Simulation summary

We ran GGA-PBEsol on Cd_{In} in Bi3InSe6 in Cmc2_1 (1 of 4 replaced) and found that its theoretical widest band gap in the vicinity of the Fermi level is 0.837 eV and its theoretical occupied-unoccupied gap is 0.000 eV. As measured, Bi1.5In0.5Se3 (alloy, R-3m) has a band gap of 0.6 eV (film, optical).
When a neutral Se-on-Te antisite (site 1 of 2) in W2Se3Te in P3m1 (36-atom cell) is calculated with r2SCAN+rVV10, the theoretical widest band gap in the vicinity of the Fermi level is 0.684 eV and the theoretical occupied-unoccupied gap is 0.684 eV.
We ran DD-RSH-CAM on Au_{Zn} (3-fold site) in CdZnSiO4 in Cm (1 of 4 replaced) and found that its theoretical widest band gap in the vicinity of the Fermi level is 3.324 eV, its theoretical occupied-unoccupied gap is 3.324 eV, its total spin moment ms of the cell is 1 μ_B and its maximum spin magnetic moment on a single atom is 0.460 μ_B.
When ordered ZnS0.5Te0.5 in Cm is calculated with GGA-PBEsol, the theoretical widest band gap in the vicinity of the Fermi level is 0.207 eV and the theoretical occupied-unoccupied gap is 0.207 eV. When ZnS0.5Te0.5 (alloy) is measured, the band gap is 2.36 eV.
When Bi_{Si} in ZnSiO3 (zinc metasilicate) in Ibam (1 of 8 replaced) is calculated with HSE, the theoretical widest band gap in the vicinity of the Fermi level is 2.958 eV, the theoretical occupied-unoccupied gap is 1.607 eV, the total spin moment ms of the cell is 1 μ_B and the maximum spin magnetic moment on a single atom is 0.228 μ_B.
We ran GGA-PBEsol on Al12GeP7As2Sb2 in P1 (intermediate defect pair) and found that its theoretical widest band gap in the vicinity of the Fermi level is 0.476 eV and its theoretical occupied-unoccupied gap is 0.000 eV.
We ran HSE on Ga3Al2BAs6 in P3m1 and found that its theoretical widest band gap in the vicinity of the Fermi level is 0.794 eV and its theoretical occupied-unoccupied gap is 0.794 eV.
We ran HSE on Sr_{K} in RbK2I3 in Immm (1 of 10 replaced) and found that its theoretical widest band gap in the vicinity of the Fermi level is 4.601 eV and its theoretical occupied-unoccupied gap is 0.000 eV.
When v_{Hf}^0 (site 2 of 2) in Hf2TiGeO8 in P2 (36 atoms/cell) is calculated with HSE, the theoretical widest band gap in the vicinity of the Fermi level is 2.156 eV and the maximum spin magnetic moment on a single atom is 1.204 μ_B.
When a neutral H vacancy in CuH3NCl in I213 (48-atom cell) is calculated with DD-r2SCANH (remark: doubtful), the theoretical widest band gap in the vicinity of the Fermi level is 3.185 eV.
When In_{Ca} in scheelite-type calcium molybdenum oxide in I4_1/a (1 of 4 replaced) is calculated with HSE, the theoretical widest band gap in the vicinity of the Fermi level is 3.852 eV and the theoretical occupied-unoccupied gap is 0.000 eV. Measurements on undoped CaMoO4 (I41/a) find a band gap of 4.76 eV (single crystal, optical absorption edge).
When Mg_{Ca} in K2NiF4-type C2S (1 of 10 replaced) is calculated with r²SCAN, the theoretical widest band gap in the vicinity of the Fermi level is 5.048 eV and the theoretical occupied-unoccupied gap is 5.048 eV.
We ran HSE on v_{Sr}^0 (site 2 of 2) in Sr3Al2MoO9 in P-3m1 (45 atoms/cell) and found that its theoretical widest band gap in the vicinity of the Fermi level is 2.124 eV, its theoretical occupied-unoccupied gap is 0.565 eV, its total spin moment ms of the cell is 2 μ_B and its maximum spin magnetic moment on a single atom is 0.440 μ_B.
When Na2LiIrCl6 in R3 is calculated with HSEsol, the theoretical widest band gap in the vicinity of the Fermi level is 3.818 eV and the theoretical occupied-unoccupied gap is 3.818 eV.
We ran HSEsol on AlVO4 (aluminum orthovanadate) in F-43m and found that its theoretical widest band gap in the vicinity of the Fermi level is 4.931 eV and its theoretical occupied-unoccupied gap is 4.931 eV.
When a boron-for-zinc substitution (site 3 of 6) in ordered Mg0.25Zn0.75S0.875Se0.125 in P3m1, #156 (substitution level 1/18) is calculated with HSE, the theoretical widest band gap in the vicinity of the Fermi level is 3.089 eV and the theoretical occupied-unoccupied gap is 0.000 eV.